Computed values

[r2SCAN+U] B1 Cr1 O4 Pb1 (space group Pnma, #62): net magnetic moment = 0.0 μB per atom
[r2SCAN+rVV10] (110)-oriented Li4 P4 Sr3 surface (space group Immm, #71): ionization potential = 2.5 eV
[r2SCAN+rVV10] LaMg2Ni (space group Cmcm): volume = 22 Å³ per atom [expt.: volume = 22.75 Å³/atom (diffraction)]
[r2SCAN+DMFT at 600 K, paramagnetic] LiMoN2 (space group R3m): mass enhancement by DMFT = 1.13, electronic heat capacity coefficient γ by DMFT, per formula unit = 7.5 mJ/(mol K²), instantaneous local moment by DMFT = 1.673 μB, lasting local moment by DMFT = 0.19 μB, paramagnet's gap by DMFT = 0.0 eV
[r2SCAN] Co1 Ga5 Lu1 (space group P4/mmm, #123): bulk modulus = 101 GPa
[r2SCAN] B3 Ca5 F1 O9 (space group Cm, #8): formation energy = -3.2 eV per atom
[r2SCAN] In1 La3 Ru1 (space group Pm-3m, #221): bulk modulus = 51 GPa
[r2SCAN+rVV10] Bi3 La1 Te6 (space group P2_1/m, #11): net magnetic moment = 0.0 μB per atom
[r2SCAN+rVV10] Ga1 La1 Te2 (space group R-3m, #166): bulk modulus = 32 GPa
[diffusion Monte Carlo on cohesion (with LDA's fixed nodes, against r2SCAN+rVV10)] Ba1 S3 Te1 (space group Pnma, #62): correction by diffusion Monte Carlo to the cohesive energy = -0.27 eV per atom
[r2SCAN] Pb3CrO6 (space group Cmc21): bulk modulus = 46 GPa
[r2SCAN] Co1 Fe2 Sn1 (space group F-43m, #216): formation energy = 0.1 eV per atom
[evGW0 from r2SCAN] O4 Y2 (space group C2/m, #12): least direct gap by evGW0 = 7.00 eV
[r2SCAN] Al2 Co3 Ge2 (space group Immm, #71): bulk modulus = 159 GPa
[r2SCAN+rVV10] Cd4 S1 Se2 Te1 (space group I-42m, #121): bulk modulus = 53 GPa
[r2SCAN] ordoñezite (ZnSb2O6), (201) surface: surface energy = 1.4 J/m²